Calculated properties

| Compound | Symmetry | Theory | Mean atomic volume [A^3/atom] | measured |
|---|---|---|---|---|
| kagome Fe<sub>3</sub>Sn<sub>2</sub> | - | rVV10 | 16 | - |
| perovskite O<sub>3</sub>PrSc | - | optB86b-vdW | 13 | volume = 13.01 Å³/atom (298 K, diffraction) |
| vacancy-ordered double perovskite Br<sub>6</sub>Rb<sub>2</sub>Te | Fm-3m, no. 225 | vdW-DF-cx | 34 | - |
| cotunnite-type SrH2 | Pnma | HSE06 hybrid DFT | 15 | volume = 14.93 Å³/atom (293 K, diffraction) |
| NaCl-type InTe | - | HSEsol | 29 | volume = 29.22 Å³/atom (diffraction) |
| B<sub>2</sub>BaCuO<sub>5</sub> | C2, no. 5 | r²SCAN+U | 13 | volume = 13.04 Å³/atom (diffraction) |
| chalcopyrite As<sub>2</sub>SnZn | - | r2SCAN meta-GGA | 25 | volume = 25.04 Å³/atom (diffraction) |
| α-CdSO4 | Pmn21 | PET-OMATPES (a learned potential that was trained on r²SCAN), at its own relaxed structure and not DFT's | 12 | volume = 12.12 Å³/atom (diffraction) |
| Cu3Au-type HfRh<sub>3</sub> | - | rVV10 | 16 | volume = 14.96 Å³/atom (diffraction) |
| α-B<sub>4</sub>Na<sub>2</sub>O<sub>7</sub> | P-1, no. 2 | MACE-MPA-0 (a learned potential that was trained on PBE), at its own relaxed structure and not DFT's | 12 | volume = 11.34 Å³/atom (298 K, diffraction) |
| Bi<sub>2</sub>Cl<sub>8</sub>Hg<sub>3</sub>S<sub>2</sub> | C2/m, no. 12 | r²SCAN-L | 27 | volume = 26.40 Å³/atom (293 K, diffraction) |
| Sr2Bi2O5 | Pnma | revPBE | 21 | - |